Simulation summary

With DFT-r2SCAN, we obtain for Al2CrS4 [Fd-3m] a ⟨q_Bader⟩(Al) of 2.36 e, a ⟨q_Bader⟩(Cr) of 1.21 e and a ⟨q_Bader⟩(S) of -1.48 e.

With r2SCAN+rVV10, we obtain for C9H11N3O2S [P-1, No. 2] a conduction-band density-of-states effective mass of 2.2 m_0, a CB effective density of states at 300 K of 8e+19 cm^-3, a gap to the next-higher conduction band of 0.34 eV, a hole effective mass m_p* of 6.2 m_0, a density of states effective mass of holes of 7.0 m_0 and a valence-band effective DOS at 300 K of 4.6e+20 cm^-3.

Calculations on CCoCuY2 [P4/mmm, No. 123] with DFT-r2SCAN yield an ε_2 at 0.5 eV excluding the intraband (Drude) term of 53, an ε_2 at 0.75 eV excluding the intraband (Drude) term of 25, an ε_2 at 1 eV excluding the intraband (Drude) term of 20, an ε_2 at 1.25 eV excluding the intraband (Drude) term of 16, an ε_2 at 1.5 eV excluding the intraband (Drude) term of 17 and an ε_2 at 2 eV excluding the intraband (Drude) term of 14.

With DFT-r2SCAN, we obtain for Ge2Pd2Pt3 [C2/m, No. 12] a palladium electric field gradient (V_zz) of -2.60 ×10²¹ V/m², a quadrupole asymmetry parameter for palladium of 0.23, a size of the Pd NMR quadrupolar coupling C_Q of 41.5 MHz, a highest NQR transition frequency for Pd of 12.3 MHz, a germanium electric field gradient (V_zz) of 5.48 ×10²¹ V/m² and a quadrupole asymmetry parameter for germanium of 0.45.

Calculations on As2H3LiO7 [C2/m, No. 12] with DFT-r2SCAN yield a compression modulus of 43 GPa.

With DFT-r2SCAN, we obtain for Au7Bi2Ge [P-4m2, No. 115] a N(E_F) of 0.39 per eV per atom.

Calculations on Cs2Rb2BeSb2 [R-3m] with r2SCAN+rVV10 yield an electron band mass of 0.30 m_0.

With DFT-r2SCAN, we obtain for Cu2GaF6 [Pnnm] a μ_0M_s of 0.10 T.

With r2SCAN+rVV10, we obtain for Bi2Ga2In5 [Cmce, No. 64] a free-carrier plasma frequency of 4.95 eV, an rms band velocity at the Fermi level of 7.18 ×10⁵ m/s, a ρ_0λ product of 15.6 ×10⁻¹⁶ Ω m², a smallest intraband plasma frequency of 4.54 eV, a maximum Drude plasma frequency of 5.25 eV and a resistivity scaling figure of merit ρλ for the best axis of 14.0 ×10⁻¹⁶ Ω m².

With DFT-r2SCAN, we obtain for CaClF2H [P21/m, No. 11] a splitting of the top two valence bands of 0.00 eV.

Calculations on AsLaS [I4/mmm, No. 139] with DFT-r2SCAN yield a ⟨q_Bader⟩(La) of 1.82 e, a ⟨q_Bader⟩(As) of -0.53 e and a ⟨q_Bader⟩(S) of -1.28 e.

With DFT-r2SCAN, we obtain for Co5Ir3La16 [Cm, No. 8] a La 5d PDOS per atom integrated over occupied states of 2.1, a centre of gravity of the occupied La 5d states with respect to the Fermi energy of -1.79 eV, a La 4f PDOS per atom integrated over occupied states of 0.2, a centre of gravity of the occupied La 4f states with respect to the Fermi energy of -1.70 eV, a Co 3d PDOS per atom integrated over occupied states of 8.0 and a centre of gravity of the occupied Co 3d states with respect to the Fermi energy of -1.62 eV.

With r2SCAN shifted to the HSE06 gap, we obtain for Al6La4O15 [C2/c, No. 15] a direct optical absorption onset E_onset at 1 μm⁻¹ of 6.37 eV, a theoretical energy difference ΔE (absorption onset minus band gap) of 0.23 eV, a direct optical absorption onset E_onset at 10 μm⁻¹ of 6.67 eV, a direct optical absorption coefficient α at λ = 589 nm of 0.00 per μm and an ideal solar cell efficiency for a 0.5 μm thick absorber with direct absorption only of 0.0 %.

With r2SCAN+rVV10 shifted to the HSE06 gap, we obtain for (NO)(BrF4) [I4cm] a refractive index in the long-wavelength limit of 1.78, an ion-clamped dielectric constant of 3.15, a refractive index at a wavelength of 589 nm of 1.84, a double refraction at long wavelengths of 0.161, a Δn(589 nm) of 0.161 and a V-number of 14.

With DFT-r2SCAN, we obtain for AgSe3 [I4/mmm, No. 139] an Ag 4d PDOS per atom integrated over occupied states of 9.8, a centre of gravity of the occupied Ag 4d states with respect to the Fermi energy of -4.11 eV, a Se 4p PDOS per atom integrated over occupied states of 4.2 and a centre of gravity of the occupied Se 4p states with respect to the Fermi energy of -3.69 eV.

With DFT-r2SCAN, we obtain for CoIn3 [Pnma, No. 62] an average volume per atom of 19.8 Å^3/atom. In experiments on CoIn3 (P42/mnm), the volume is 20.70 Å³/atom (diffraction).

Calculations on Au2GaLaSi [P4/nmm, No. 129] with DFT-r2SCAN yield a Re(ε) at 633 nm of 2.8 and an ε_2 at 633 nm of 17.

With r2SCAN+rVV10, we obtain for AuVTe4 [P21/c] a closest V–Te contact distance of 2.72 Å and a closest Au–Te contact distance of 2.88 Å.

Calculations on La2N6P2Ti [R-3m, No. 166] with DFT-r2SCAN yield an enthalpy of formation of -1.35 eV per atom.

Calculations on La2TiPd9 [P4/mmm] with DFT-r2SCAN yield a ratio of absorption cross-section to particle volume for a small sphere suspended in water at wavelengths of 400 to 700 nm of 9.6 μm²/μm³ and a ratio of absorption cross-section to particle volume for a small sphere suspended in water at wavelengths of 700 to 1350 nm of 3.2 μm²/μm³.

Calculations on Sr2ZrWO6 [P-1] with r2SCAN+U yield a ρ of 6.76 g/cm³.

Calculations on CoRhSb2Ti2 [Pm, No. 6] with DFT-r2SCAN yield a theoretical E_g^dir (with SOC) of 0.92 eV.

With r2SCAN+rVV10, we obtain for Cr2SnTe4 [Fd-3m] a ⟨q_Bader⟩(Cr) of 0.99 e, a ⟨q_Bader⟩(Sn) of 0.64 e and a ⟨q_Bader⟩(Te) of -0.65 e.

With r2SCAN+U, we obtain for Ba6La2Co4O15 [Cc] a ⟨q_Bader⟩(Ba) of 1.56 e, a ⟨q_Bader⟩(La) of 2.12 e, a ⟨q_Bader⟩(Co) of 1.54 e and a ⟨q_Bader⟩(O) of -1.32 e.